GFN1-xTB (tight binding) run on ordered GaAs₀.₈Sb₀.₂ (space group #160) finished: volume = 25.1 Å^3/atom
r²SCAN run on In3Ga3As2Bi4 (space group Pmm2) finished: calculated bandgap energy = 0.00 eV
HSE run on BaPdO3 (space group P63mc) finished: calculated bandgap energy = 3.37 eV
HSE12 run on ordered Cd₀.₆Hg₀.₄Te (space group #44) finished: calculated smallest direct gap = 1.054 eV
GGA-PBEsol run on Nb₂PtAl₃ (space group #65), +1% biaxial strain in the (001) plane finished: volume = 15.8 Å^3/atom
r²SCAN+D3(BJ) run on AsS₂ (space group #12) (remark: without LO-TO splitting) finished: highest Γ-point phonon frequency = 489 1/cm
rev-vdW-DF2 run on SrMg₅ (space group #191) finished: formation energy from the elements = -0.04 eV atom⁻¹
HSE12 run on BaCuAgVS₄ (space group #5) finished: magnetic moment per atom = 0.12 Bohr magnetons per atom
r²SCAN run on FrTl₂NbSe₂S₂ (space group #42) finished: calculated density = 5.840 g/cm^3, mean nearest-neighbor separation = 2.670 Å, cell length a = 10.31 Å, lattice parameter b = 11.85 Å, unit cell dimension c = 8.818 Å, mean nearest-neighbour (NN) separation for sulfur = 2.260 Å
PET-OMAD-S (machine-learned potential) run on Lu₃Ag₂Al (space group #164) finished: bulk modulus B_0 = 77 GPa
SevenNet-0+D3(BJ) (machine-learned potential) run on ZnSiSb2 (space group I-42d) finished: formation energy from the elements = 0.11 eV atom⁻¹
SevenNet-0 (machine-learned potential) run on RbAcSe₂ (space group #194), on the lattice of RbAcTe2 (remark: without LO-TO splitting) finished: highest Γ-point phonon frequency = 126 1/cm
mBEEF run on HfTiInN (space group P-3m1) finished: volume = 15.3 Å^3/atom
r²SCAN run on LaCoGa₃ (space group #107) finished: volume = 18.7 Å^3/atom
r²SCAN run on LiRhS2 (space group P-3m1) finished: conduction-band effective mass = 0.60 m_0
LDA run on YAgP (space group #187) finished: formation energy from the elements = -0.86 eV atom⁻¹
HSE run on Li₂GeSSe₂ (space group #44) finished: formation energy from the elements = -0.88 eV atom⁻¹
GGA-PBEsol run on In4BSb5 (space group Imm2) finished: volume = 30.6 Å^3/atom
GGA-PBEsol run on SrCuZnGa₂ (space group #119), on the lattice of SrAuZnGa2 finished: ρλ along the c-axis = 12.57 10⁻¹⁶ Ω m²
HSE run on Cu₂ZnSnSe₄ (space group #121) finished: calculated bandgap energy = 0.71 eV [experiment: Cu2ZnSnSe4 (tetragonal (kesterite or stannite), I-4): band gap 0.93 eV (300 K, spectroscopic ellipsometry)]
PET-OMat-S (machine-learned potential) run on Mo₃In (space group #223) finished: polycrystalline longitudinal elastic wave velocity v_l = 5.542 km/s, polycrystalline shear wave velocity = 2.826 km/s, elastic Debye temperature θ_D = 369.2 K
r²SCAN+D3(BJ) run on PNO2Cl6 (space group C2/m) (remark: without LO-TO splitting) finished: highest Γ-point phonon frequency = 2406 1/cm
r²SCAN run on ordered BiTa₀.₅Nb₀.₅O₄ (space group #5) finished: formation energy from the elements = -2.33 eV atom⁻¹
GGA-PBEsol run on MnPd (space group #65) (remark: not the ground state) finished: calculated density = 9.340 g/cm^3, mean nearest-neighbor separation = 2.644 Å, cell length a = 3.458 Å, lattice parameter b = 12.45 Å, unit cell dimension c = 4.000 Å, mean distance between the palladium site and the 12 closest atoms = 2.742 Å
r²SCAN run on Cu₂ZnGeSe₂S₂ (space group #5) finished: volume = 20.1 Å^3/atom
HSE run on 2H-WSe₂ (space group #194) finished: calculated smallest direct gap = 1.929 eV [experiment: smallest direct gap 1.69 eV (as the energy of the A exciton, extrapolated to 0 K, by reflectance contrast spectroscopy, on a flake 20 nm thick)]
PET-OMAD-S (machine-learned potential) run on Pb₃ZnSnTe₅ (space group #160) (remark: without LO-TO splitting) finished: highest Γ-point phonon frequency = 136 1/cm
r²SCAN run on ordered Ga₀.₅Al₀.₅N (space group #123) (remark: without LO-TO splitting) finished: highest Γ-point phonon frequency = 675 1/cm
HSE run on Mo₂Co₃Pt (space group #187) (remark: doubtful) finished: formation energy from the elements = 0.13 eV atom⁻¹
r²SCAN+rVV10 run on SnO (space group P63mc) finished: lowest zone-center optical phonon frequency (negative if imaginary) = 46.15 1/cm
GGA-PBEsol run on Cu3Au-type ZnPt₃ finished: lowest zone-center optical phonon frequency (negative if imaginary) = 112.0 1/cm
PET-OMat-S+D3(BJ) (machine-learned potential) run on ordered W₀.₇₅Mo₀.₂₅S₀.₅Se₁.₅ (space group #156) finished: lowest zone-center optical phonon frequency (negative if imaginary) = 16.11 1/cm